Calculated properties

| Compound | Symmetry | Case | observed | Theory | Remark | Result |
|---|---|---|---|---|---|---|
| VOF | Pnma | - | - | r²SCAN+U | - | maximum on-site magnetic moment 1.53 μB; J_s 0.64 T; energy advantage of parallel spin alignment over the best alternative arrangement 4 meV per magnetic atom |
| calcite LuBO3 | - | - | - | PBE0 | - | static k value 11 |
| BaSrHgSn | Amm2 | (111) surface | - | r²SCAN | - | E_surf 0.4 J/m² |
| LaCuSi2 | Cmcm | - | - | r²SCAN | - | ρ 5.73 g/cc; ΔE vs. competing phases 15 meV/atom; cohesive energy of the solid 4.94 eV/atom; DOS(E_F) 0.26 per eV per atom |
| NaIn2GaF6 | Fm-3m | - | - | r²SCAN | - | atomic volume 15 A^3/atom |
| MgAl3(101) slab | P4/mmm | - | - | r²SCAN | - | vacuum work function 4.0 eV |
| Ga3Ir4As3Se6 | R-3 | - | - | r²SCAN+rVV10 | - | shear modulus 73 GPa; tensile modulus 183 GPa |
| α-SnO(001) slab | P4/nmm | - | - | r²SCAN+rVV10 | - | E_surf 0.3 J/m² |
| TiSnWO6 | P2_1/c | - | - | r²SCAN | - | ρ 6.73 g/cc; ΔE vs. competing phases 13 meV/atom; cohesive energy of the solid 6.11 eV/atom |
| SrTe2 | Pa-3 | - | - | r²SCAN | - | atomic volume 41 A^3/atom |
| Ni3Ge(10-11) slab | P6_3/mmc | non-spin-polarized | - | r²SCAN | - | vacuum work function 4.7 eV |
| La4Se4I | I4/m | - | - | r²SCAN | - | net magnetic moment μ 0.0 μ_B/atom |
| ZnSc9N10 | R3m | element: N | - | r²SCAN, initial state alone | - | average N 1s binding energy in the initial-state approximation 394.43 eV; range of initial-state N 1s binding energies across sites 0.50 eV |
| Cs4OF2 | Cmmm | - | - | r²SCAN+rVV10 | - | orientation-averaged dn/dp 26.98 10⁻³ per GPa; highest photoelastic stress coefficient 46.99 per TPa; highest AO figure of merit for longitudinal acoustic waves 52.26 10⁻¹⁵ s³/kg; Brillouin figure (n⁷p²/ρv)_max 636 10⁻⁹ m² s/kg |
| HgPt3S4 | P2_1/c | - | - | r²SCAN+rVV10 | - | net magnetic moment μ 0.0 μ_B/atom |
| CaMg2 | Fd-3m | - | CaMg2 (P63/mmc): volume = 28.74 Å³/atom (293 K, diffraction) | r²SCAN | - | atomic volume 28 A^3/atom |
| AlNbO4 | I4_1md | - | - | DD-RSH-CAM with spin-orbit coupling | - | calculated band gap 4.7 eV |
| RbBiO3 | Pn-3 | - | - | r²SCAN | - | calculated band gap 1.0 eV |
| Cu3TiTa3O11 | Cc | - | - | r²SCAN+U | - | bulk modulus 211 GPa |
| Ir4Si5 | P2_1/m | - | - | anisotropic Eliashberg theory in r²SCAN | - | anisotropic Eliashberg T_c (r2SCAN) 0.0 K |
| LiRhO2 | I4_1/amd | - | - | r²SCAN | - | atomic volume 10 A^3/atom |
| LaGa2N3 | Cmc2_1 | - | - | r²SCAN | - | ρ 6.34 g/cc; cohesive energy of the solid 4.91 eV/atom |
| BaAg2SiTe4(301) slab | I-42m | - | - | r²SCAN+rVV10 | perhaps lowered by a distortion | E_surf 0.5 J/m² |
| ZnGeN2 | Pca21 | - | - | r²SCAN | - | E_form -0.3 eV/atom |